Computed values

## GdRh2 (Fd-3m)
PBEsol results
spin contribution to the Gd magnetic moment: 6.97 μ_B

## cubic Laves phase GdIr2
r2SCAN0 results
spin contribution to the Gd magnetic moment: 7.18 μ_B

## tetragonal gadolinium dicarbide
rev-vdW-DF2 results
spin contribution to the Gd magnetic moment: 6.81 μ_B

## gadolinium calcium oxyborate (Cm)
revPBE results
spin contribution to the Gd magnetic moment: 6.79 μ_B

## GdRh2Si2 (I4/mmm)
PBEsol results
spin contribution to the Gd magnetic moment: 7.01 μ_B

## K3GdF6 (P2_1/c)
rev-vdW-DF2 results
spin contribution to the Gd magnetic moment: 6.78 μ_B

## GdAgGe (P-62m)
r2SCAN+D4 results
spin contribution to the Gd magnetic moment: 7.09 μ_B

## gadolinium manganite (Pnma)
optB86b-vdW results
spin contribution to the Gd magnetic moment: 6.77 μ_B
spin contribution to the Mn magnetic moment: 3.24 μ_B

## GdScS3 (Pnma)
HSE06 results
spin contribution to the Gd magnetic moment: 6.99 μ_B

## scheelite-type lithium gadolinium fluoride
rev-vdW-DF2 results
spin contribution to the Gd magnetic moment: 6.83 μ_B

## Ba2GdInTe5 (Cmc2_1)
optB86b-vdW results
spin contribution to the Gd magnetic moment: 6.90 μ_B

## gadolinium hexaboride (Pm-3m)
rev-vdW-DF2 results
spin contribution to the Gd magnetic moment: 6.77 μ_B
experiment: ordered moment = 6.9 μB (for Gd, by neutron diffraction)

## C14 GdRu2
HSE06+D3 results
spin contribution to the Gd magnetic moment: 7.19 μ_B
spin contribution to the Ru magnetic moment: 0.73 μ_B

## Ba2GdInSe5 (Cmc2_1)
PBE0 results
spin contribution to the Gd magnetic moment: 7.00 μ_B